First-principles data

* CuZn4As3 in P-6m2: MACE-MPA-0 (machine-learned potential) (remark: doubtful: it relaxed to a cell whose proportions differ from the given one's by over 8%) atomic volume 19.4 A^3/atom
* FeCo6Pt7 in P4/mmm, at 2.5 GPa: EAM (force field) atomic volume 12.7 A^3/atom
* ScGa3O6 in R3: GFN1-xTB (tight binding) atomic volume 10.1 A^3/atom
* Ge2BiGaS5 in P3m1, pressure: 1.5 GPa: rev-vdW-DF2 atomic volume 20.6 A^3/atom
* Mo3ReS8 in Imm2, under uniaxial strain of -1.2% in the [100] direction: DFT-LDA atomic volume 16.6 A^3/atom
* tellurium in P4/mmm: PBE+D3(BJ) atomic volume 31.3 A^3/atom [experimental value: Te (P3121): volume 34.00 Å³/atom (diffraction)]
* PdNi7Si8 in Cm, -3% biaxial strain in the (001) plane: MACE-MPA-0 (machine-learned potential) atomic volume 12.1 A^3/atom
* In2PAs in Cm, under uniaxial strain of +1% in the [100] direction: MACE-MPA-0 (machine-learned potential) atomic volume 28.2 A^3/atom
* CoNiGeSi in Pm, under uniaxial strain of -0.8% in the [100] direction: DFT (PBEsol) atomic volume 12.3 A^3/atom
* Cu3Sn in Pmmn, at 6 GPa: MACE-MPA-0 (machine-learned potential) atomic volume 13.8 A^3/atom [experimental value: Cu3Sn (Pmmn) at ambient pressure: volume 14.05 Å³/atom (diffraction)]
* MgAg2 in P6_3/mmc: PET-OMAD-S (machine-learned potential) atomic volume 18.7 A^3/atom
* disilver sulfide in Cmcm, (100)-plane biaxial strain: -1.2%: DFT (PBEsol) atomic volume 19.1 A^3/atom [experimental value: unstrained Ag2S (P21/c): volume 17.97 Å³/atom (diffraction)]
* w-BN in P63mc, -0.75% biaxial strain in the (0001) plane: GFN1-xTB (tight binding) atomic volume 5.8 A^3/atom [experimental value: unstrained BN (F-43m): volume 5.91 Å³/atom (diffraction)]
* cubic disilver oxide in Pn-3m: r2SCAN meta-GGA atomic volume 17.9 A^3/atom [experimental value: volume 17.50 Å³/atom (diffraction)]
* ScPb2VO6 in Amm2: PET-MAD-S 1.6 (machine-learned potential) atomic volume 13.7 A^3/atom
* rocksalt scandium(III) nitride, (001)-plane biaxial strain: -1%: DFT (PBE) atomic volume 11.4 A^3/atom [experimental value: unstrained ScN (Fm-3m): volume 10.94 Å³/atom (diffraction)]
* Ni4Sn3Si in Pm, (010)-plane biaxial strain: +3%: r2SCAN meta-GGA atomic volume 15.8 A^3/atom
* rocksalt chromium monocarbide: SCAN atomic volume 8.3 A^3/atom
* argutite (germanium(IV) oxide), under uniaxial strain of -1.6% in the [100] direction: WC atomic volume 9.6 A^3/atom [experimental value: unstrained GeO2 (P42/mnm): volume 9.20 Å³/atom (diffraction)]
* Cu2InAlO4 in C2/m: r2SCAN meta-GGA atomic volume 11.8 A^3/atom
* scandium sesquioxide in R-3c, under uniaxial strain of -2% in the [1-100] direction: rev-vdW-DF2 atomic volume 11.7 A^3/atom [experimental value: unstrained Sc2O3 (Ia-3): volume 11.92 Å³/atom (diffraction)]
* TaTe4 in P4/mcc: vdW-DF-cx atomic volume 29.2 A^3/atom [experimental value: TaTe4 (P4cc): volume 28.89 Å³/atom (diffraction)]
* moissanite-6H (carborundum), initial space group P63mc: non-SCC DFTB (tight binding) atomic volume 10.5 A^3/atom [experimental value: volume 10.36 Å³/atom (6-layer polytype, diffraction)]
* GaTiO3 in Pm-3m: MACE-MPA-0 (machine-learned potential) atomic volume 11.9 A^3/atom
* Sn5S3Se7 in P3m1, -3% biaxial strain in the (0001) plane: SevenNet-0+D3(BJ) (machine-learned potential) atomic volume 23.5 A^3/atom
* Sc2Ni2SnS in R3m, (0001)-plane biaxial strain: -2%: DFT (PBEsol) atomic volume 16.4 A^3/atom
* Si3Ge2Sn in Imm2: PET-OMAD-S (machine-learned potential) atomic volume 23.0 A^3/atom
* Li2TaNbO6 in C2, +2% uniaxial strain along [010]: MACE-MPA-0+D3(BJ) (machine-learned potential) atomic volume 12.1 A^3/atom
* muriate of potash in F-43m: PBEsol+D3 atomic volume 40.6 A^3/atom [experimental value: KCl (Fm-3m): volume 31.15 Å³/atom (diffraction)]
* Pt4Ni4Ge3Sn5 in Pm: DFT (PBEsol) atomic volume 17.2 A^3/atom
* anatase-type zirconium(IV) oxide, under uniaxial strain of -1% in the [001] direction: PET-MAD-S 1.6 (machine-learned potential) atomic volume 14.3 A^3/atom [experimental value: unstrained ZrO2 (P21/c): volume 11.73 Å³/atom (298 K, diffraction)]
* corundum-type diindium trioxide: DFT-LDA atomic volume 12.3 A^3/atom [experimental value: volume 12.61 Å³/atom (diffraction)]